Q: What does DFT-r2SCAN give for CsHS in P4/nmm?
A: The volume is 27 Å³ per atom.

Q: What does r2SCAN+rVV10 give for K2P3 in Fmmm?
A: The volume is 28 Å³ per atom.

Task: estimate the r2SCAN+U+rVV10 result for NiHPO₄·H₂O in Cc, monoclinic.
Answer: volume 10 Å³ per atom

Q: What does r2SCAN+U give for Cr₃F₈ in P1̄, triclinic?
A: The volume is 13 Å³ per atom.

Q: What does DFT-r2SCAN give for LaIr3PtBe4 in Imm2 (no spin)?
A: The volume is 14 Å³ per atom.

As measured, LiReO4 (P-1) has a volume of 14.47 Å³/atom (diffraction).
Task: estimate the DFT-PBE result for LiReO₄ in P4̄3m, cubic.
Answer: volume 14 Å³ per atom

Q: What does DFT-r2SCAN give for MgMnSi in P4/nmm, tetragonal?
A: The volume is 18 Å³ per atom.

In the lab, GdCl3 (P63/m) shows a volume of 24.09 Å³/atom (diffraction).
Task: estimate the DFT-r2SCAN result for GdCl₃ in P6₃/mmc, hexagonal.
Answer: volume 23 Å³ per atom

Q: What does DFT-r2SCAN give for La₂MgTcO₆ in P2₁/c, monoclinic?
A: The volume is 13 Å³ per atom.

Q: What does DFT-r2SCAN give for Fe₂SeS₃ in P2₁, monoclinic?
A: The volume is 14 Å³ per atom.

Task: estimate the DFT-PBE result for K₂RuN₂ in I4/mmm, tetragonal.
Answer: volume 22 Å³ per atom

Q: What does DFT-r2SCAN give for LaMnAsSe in P4/nmm, tetragonal?
A: The volume is 28 Å³ per atom.

Q: What does DFT-r2SCAN give for NiBe2 in P6422?
A: The volume is 9 Å³ per atom.

Q: What does DFT-r2SCAN give for Rb₂AgTaSe₄ in C2, monoclinic?
A: The volume is 34 Å³ per atom.

Q: What does r2SCAN+rVV10 give for K3MnO3I in P63/m?
A: The volume is 23 Å³ per atom.

Q: What does rev-vdW-DF2 give for CsTaCl6 in R-3?
A: The volume is 29 Å³ per atom.